Simulation summary

Calculations on CO2 phase III with PET-MAD-S 1.6+D3(BJ) (machine-learned potential) (remark: without LO-TO splitting) yield a highest zone-center phonon frequency of 2306 cm⁻¹. In experiments on CO2 (alpha-CO2 (cubic), Pa-3), the highest zone-centre phonon is 2344 cm⁻¹ (film, 65 K, infrared transmission spectroscopy).

With LDA, we obtain for RePbF6 (R-3, no. 148) (remark: doubtful: it includes the strain energy of another functional's geometry) a formation energy of -2.27 eV per atom.

With HSE06, we obtain for RuW5Ti6 (Immm, no. 71) a calculated band gap of 0.00 eV.

Calculations on HfV2C2 (Immm) with MS-B86bl yield a formation energy of -0.69 eV per atom.

With DD-r²SCANH, we obtain for C3H12GaN (R3m, no. 160) (at p = 4 GPa) a calculated smallest direct gap of 8.745 eV.

Calculations on LiNbCoAl (F-43m) with PET-OMat-S (machine-learned potential) yield a longitudinal speed of sound in a polycrystal of 6.669 km/s, a transverse speed of sound in a polycrystal of 3.902 km/s and an elastic Debye temperature of 543.9 K.

With r²SCAN+rVV10, we obtain for C4H10Br2CuN10 (P-1) (at 4 GPa) a volume of 9.2 Å³ per atom. In the lab, C4H10Br2CuN10 (P-1) at ambient pressure shows a volume of 11.06 Å³/atom (295 K, diffraction).

With PBEsol, we obtain for InGa2Se4 (P-42m) (+1.2% biaxial strain in the (100) plane) a density of states within about 0.2 eV of the Fermi level of 0.351 states/eV per atom, an energy relative to the unstrained cell of 0.169 meV/atom and a mean in-plane stress, positive in tension of 0.090 GPa.

Calculations on YbAsO4 (I4_1/amd, no. 141) (uniaxial [001] strain of -1.5%) with MS0 (remark: 4f levels left out) yield a hole mass (harmonic mean over directions) of 2.807 m_e.

With r²SCAN, we obtain for Hf3V2Ti3 (Immm, no. 71) (at p = 8 GPa) a volume of 16.9 Å³ per atom.

Calculations on Ba2LaRuO6 (R-3) with HSE06 yield a volume of 15.5 Å³ per atom. Experimentally, Ba2LaRuO6 (P-1) has a volume of 15.59 Å³/atom (diffraction).

Calculations on pyrochlore-type Zr2La2O7 with HSE06 yield a calculated smallest direct gap of 5.658 eV.

With PET-MAD-S 1.6 (machine-learned potential), we obtain for SnAl2ZnN4 (Pm, no. 6) a lowest optical phonon at the zone centre (negative if imaginary) of 121.0 cm⁻¹.

With PBEsol, we obtain for V2LaO6 (C2/m, no. 12) (biaxial ε∥ = +3%, (010) plane) a longest distance from V to its first shell of neighbours of 1.949 Å and a strain normal to the (010) plane of -0.948 %.

With DD-r²SCANH, we obtain for BeZn2Te3 (Cmc21) a calculated band gap of 2.91 eV.

With PET-OMat-S (machine-learned potential), we obtain for PtPd7Mo (Imm2, no. 44) a bulk modulus of 189 GPa.

Calculations on Pd2Ni2Pt4Li (Imm2, no. 44) with PET-OMat-S (machine-learned potential) (remark: without LO-TO splitting) yield a highest zone-center phonon frequency of 426 cm⁻¹.

With PBEsol, we obtain for In3Al2N4Sb (R3m) (at 3 GPa) a volume of 16.0 Å³ per atom.

With LDA, we obtain for Ga2CuTe4 (Aem2, no. 39) (remark: doubtful: it includes the strain energy of another functional's geometry) an energy relative to the I-42m order of 3.611 meV/atom.

With HSE06, we obtain for CrBaF6 (R-3m, no. 166) (ferromagnetic order) a largest spin moment on one atom of 2.015 μB.

Calculations on Zn4AgBa5 (P4/mmm, no. 123) with GAM yield a density of states within about 0.2 eV of the Fermi level of 0.957 states/eV per atom.

Calculations on ZnCd5S2Te4 (Cm, no. 8) with r²SCAN yield a hole mass (harmonic mean over directions) of 0.247 m_e.

With HSE06, we obtain for C10H8I2N2Ni (C2/c, no. 15) (constrained to the C10H8I2N2Pt lattice) a calculated smallest direct gap of 2.346 eV and a hole mass (harmonic mean over directions) of 2.720 m_e.

Calculations on C20H13Br2N (P-1, no. 2) with r²SCAN+D3(BJ) (remark: doubtful: two programs disagree under rVV10) yield a hole mass (harmonic mean over directions) of 8.956 m_e.